First-principles data

According to r2SCAN meta-GGA, LiO8Ru3 [P2_1/c, no. 14] has a volume of 10.5 Å3/atom.

At the r2SCAN+rVV10 level, Li3RaSb2 [C2/m] shows a volume of 26.6 Å3/atom.

According to r2SCAN meta-GGA, Hf5Ru4V [P4/mmm, no. 123] has a volume of 17.2 Å3/atom.

At the r2SCAN+rVV10 level, C10H11ClCuN4O [P-1, no. 2] shows a volume of 9.9 Å3/atom.

According to r2SCAN+rVV10, C13H17NO4S [P2_1, no. 4] has a volume of 9.0 Å3/atom.

According to r2SCAN meta-GGA, La5Sn4 [Pnma] has a volume of 33.7 Å3/atom. As measured, it has a volume of 32.83 Å³/atom (diffraction).

At the r2SCAN+rVV10 level, C30H34P2S2 [P1, no. 1] shows a volume of 9.8 Å3/atom.

According to r2SCAN meta-GGA, Al5LaRh2 [Immm, no. 71] has a volume of 18.3 Å3/atom.

According to r2SCAN meta-GGA, Ag2CoLa4 [C2/m, no. 12] has a volume of 28.9 Å3/atom.

At the r2SCAN+rVV10 level, O2Pb2RaTe [P2_1/m, no. 11] shows a volume of 27.3 Å3/atom.

At the r2SCAN meta-GGA level, CoRhPd [P3m1] shows a volume of 13.4 Å3/atom.

At the r2SCAN+rVV10 level, C9H14O3 [P-1, no. 2] shows a volume of 8.0 Å3/atom.